Computed values

DFT (r2SCAN) predicts that PdIrZrHf in F$\bar{4}$3m has a stiffness coefficient c$_{11}$ of 195 GPa, a stiffness coefficient c$_{12}$ of 177 GPa and a stiffness coefficient c$_{44}$ of 51.4 GPa.
DFT (r2SCAN) predicts that In$_{11}$Ca$_3$ in Immm has a volume of 27.1 Å³ per atom.
r2SCAN+rVV10 gives KRbSiTe$_3$ in P$\bar{1}$ a VBM-referenced center of mass of the occupied Te 5s partial DOS of -10.05 eV, a per-atom electron population of the occupied Te(5p) states of 4.7 and a VBM-referenced center of mass of the occupied Te 5p partial DOS of -1.39 eV.
DFT (r2SCAN) predicts that ZrTiCu2 in P4/mmm has a ρλ product along the least favorable axis of 23.3 ×10⁻¹⁶ Ω m² and a transport spin polarization of -43 %.
r2SCAN+rVV10 shifted to the HSE06 gap predicts that Fr2AuOH in P21/m has a refractive index (589 nm, 47° from c) of 2.16, a refractive index at 589 nm in a direction 28° from the a axis of 2.22 and a refractive index along the b axis at 589 nm of 2.22.
DFT (r2SCAN) gives Gd5O4(TeO3)2Br3 in C2/m an E$_{form}$ of -2.77 eV/atom.
r2SCAN+rVV10 predicts that Fr2LiTaSe4 in Fddd has a distance to the convex hull of 0.0 meV per atom, a crystallographic density D$_x$ of 5.56 g cm⁻³ and a formation energy per atom including spin-orbit coupling of -1.307 eV/atom.
DFT (r2SCAN) predicts that CoVGe in Pnma has a per-atom electron population of the occupied Ge(4p) states of 3.2 and a centre of gravity of the occupied Ge 4p states with respect to the Fermi energy of -3.85 eV.
Experimentally, SrB4O7 (Pmn21) has an optical gap of 10.33 eV (orthorhombic Pmn21, optical absorption edge). r2SCAN + spin-orbit coupling predicts that SrB$_4$O$_7$ (strontium tetraborate) in Pmn2$_1$ has a r2SCAN gap with SOC of 8.01 eV.
hybrid DFT (HSE06) predicts that Fr2NbCl6 in Fm-3m has a calculated smallest valence-to-conduction band separation at the same k-point of 1.70 eV.
hybrid DFT (HSE06) gives CsNa$_2$C$_2$O$_6$ in C2/m a largest magnitude of the magnetisation integrated over one O-centred atomic sphere of 0.11 Bohr magnetons.
DFT (r2SCAN) predicts that SrYGaS4 in P21/m has a volume of 23.7 Å³ per atom.
r2SCAN+rVV10 predicts that Ba$_6$As$_2$NSe in P2$_1$/c has a shortest Ba–N bond length of 2.74 angstrom, a shortest Ba–Se bond length of 3.17 angstrom and a shortest Ba–As bond length of 3.29 angstrom.
DFT (r2SCAN) gives Pd2AuBi in Fm-3m a mean Bader basin volume V$_{Bader}$ of Pd of 16.9 Å3, a mean Bader basin volume V$_{Bader}$ of Au of 19.4 Å3 and a mean Bader basin volume V$_{Bader}$ of Bi of 19.7 Å3.
r2SCAN+rVV10 gives In$_5$TlSe$_7$ in P2$_1$/m a ∂E$_g$/∂p of -89.9 meV/GPa, a calculated V(dE_g/dV) of 3.77 eV, a calculated change in the smallest direct energy gap per unit volumetric strain of 3.77 eV and an incompressibility K of 42.0 GPa.
r2SCAN+rVV10 predicts that C12H14B2F8N2 in P21/c has a shortest C–H bond length of 1.08 angstrom, a shortest C–N bond length of 1.34 angstrom, a nearest-neighbour spacing d(C–C) of 1.38 angstrom and a shortest B–F bond length of 1.40 angstrom.
DFT (r2SCAN) gives ZnPt$_5$ in C2/m a stiffness coefficient c$_{11}$ of 306 GPa, a stiffness coefficient c$_{12}$ of 201 GPa, a stiffness coefficient c$_{13}$ of 210 GPa, a stiffness coefficient c$_{22}$ of 368 GPa, a stiffness coefficient c$_{23}$ of 170 GPa and a stiffness coefficient c$_{33}$ of 373 GPa.
DFT (r2SCAN) predicts that GaIrNiTi in F$\bar{4}$3m has an absolute local spin moment on Ni including SOC of 0.73 Bohr magnetons.
DFT (r2SCAN) gives ZrSi$_2$ (zirconium disilicide) in Cmmm an ε″ (interband, 3 eV) of 21 and an ε″ (interband, 5 eV) of 14.
r2SCAN+rVV10 predicts that LaRbSeS in R3m has a volume of 31.9 Å³ per atom.
r2SCAN+U predicts that VLiRb$_2$F$_6$ in Fm$\bar{3}$m has a distance to the convex hull of 0.0 meV per atom and a crystallographic density D$_x$ of 4.13 g cm⁻³.
DFT (r2SCAN) predicts that Zn$_4$MgCa$_2$Ba in R$\bar{3}$m has a mean Bader basin volume V$_{Bader}$ of Ba of 33.4 Å3, a mean Bader basin volume V$_{Bader}$ of Ca of 15.7 Å3, a mean Bader basin volume V$_{Bader}$ of Mg of 10.6 Å3 and a mean Bader basin volume V$_{Bader}$ of Zn of 34.5 Å3.
r2SCAN+U gives GaMnCa$_2$O$_5$ in Pnma a bulk modulus divided by modulus of rigidity of 2.47, a longitudinal sound velocity of 7.01 km/s, a shear-wave speed c$_s$ of 3.59 km/s, an average speed of sound of 4.03 km/s, a Debye temperature of 520 K and an amorphous limit of the lattice thermal conductivity of 1.5 W/(m·K).
DFT (r2SCAN) predicts that AuTi<sub>4</sub>N<sub>3</sub> in P6<sub>3</sub>/mmc, No. 194 has a lightness (L*) of 83, a CIELAB a* of 0.00, a CIELAB b* of 9 and a CIELAB chroma C* of 9.